crystal & symmetry & system & method & result & expt. \\
\hline
Li$_2$HfS$_3$ & C2/m & - & HSE06 & computed bandgap 2.60 eV & - \\
zinc-blende InAs & F-43m & (331) surface & r2SCAN & surface energy σ 0.77 J/m² & InAs (F-43m): surface energy 0.43 J/m² (single crystal, (110) face, indentation) \\
Mg2InSbN4 & Pmn21 & - & r2SCAN & lattice thermal conductivity along the a axis at room temperature from the Boltzmann transport equation with r2SCAN 61.09 W/(m·K); κ$_L$ along b at room temperature (r2SCAN, phonon BTE) 37.24 W/(m·K); phonon thermal conductivity along the c axis at room temperature from r2SCAN Boltzmann transport calculations 48.02 W/(m·K); κ-weighted median phonon MFP (r2SCAN, BTE, 300 K) 290.9 nm; isotope-pure κ$_{ph}$ at room temperature, averaged over directions (BTE, r2SCAN) 50.09 W/(m·K); 4-phonon to total scattering rate ratio for heat-carrying modes (phonon BTE, r2SCAN, 300 K) 3.5 % & - \\
ZnIn2Te4 & I-4 & - & r2SCAN & largest principal value of the r2SCAN BTE lattice thermal conductivity tensor at room temperature 3.66 W/(m·K); isotope-pure κ$_{ph}$ at room temperature, averaged over directions (BTE, r2SCAN) 3.68 W/(m·K); 4-phonon to total scattering rate ratio for heat-carrying modes (phonon BTE, r2SCAN, 300 K) 10.0 %; κ-weighted median phonon MFP (r2SCAN, BTE, 300 K) 79.6 nm; lattice thermal conductivity along the a axis at room temperature from the Boltzmann transport equation with r2SCAN 3.61 W/(m·K); κ$_L$ along b at room temperature (r2SCAN, phonon BTE) 3.61 W/(m·K) & thermal conductivity 2.1 W/(m K) (300 K) \\
B-type yttria & - & - & r2SCAN & lattice thermal conductivity along the a axis at room temperature from the Boltzmann transport equation with r2SCAN 4.37 W/(m·K); κ$_L$ along b at room temperature (r2SCAN, phonon BTE) 5.38 W/(m·K); phonon thermal conductivity along the c axis at room temperature from r2SCAN Boltzmann transport calculations 4.00 W/(m·K); κ-weighted median phonon MFP (r2SCAN, BTE, 300 K) 29.7 nm; isotope-pure κ$_{ph}$ at room temperature, averaged over directions (BTE, r2SCAN) 4.60 W/(m·K); 4-phonon to total scattering rate ratio for heat-carrying modes (phonon BTE, r2SCAN, 300 K) 11.1 % & Y2O3 (Ia-3): thermal conductivity 13.4 W/(m K) (single crystal, undoped); Y2O3 (cubic, Ia-3): thermal conductivity 13.5 W/(m K) (single crystal, 300 K) \\
Sc$_2$Ti$_2$N$_3$ & C2/m & - & r2SCAN & ΔH$_f$ -1.83 eV atom⁻¹ & - \\
orthorhombic La$_2$TiO$_5$ & - & - & r2SCAN & ΔH$_f$ -3.68 eV atom⁻¹ & - \\
MnSn$_3$ & P$\bar{1}$ & - & r2SCAN & bulk modulus 45 GPa & - \\
Pa$_2$Co$_6$C & Fm$\bar{3}$m & - & r2SCAN & bulk modulus 208 GPa & - \\
Hf$_2$Ti$_2$N$_3$ & C2/m & (31$\bar{1}$) surface plane & r2SCAN & E$_{vac}$ − E$_F$ 2.97 eV & - \\
Sr$_3$CdO$_4$ & Pm$\bar{3}$m & - & r2SCAN+rVV10 & modulus of rigidity (G) 62 GPa; elastic modulus 155 GPa & - \\
BeAl2SiN4 & I-42m & - & HSE06 & computed bandgap 4.69 eV & - \\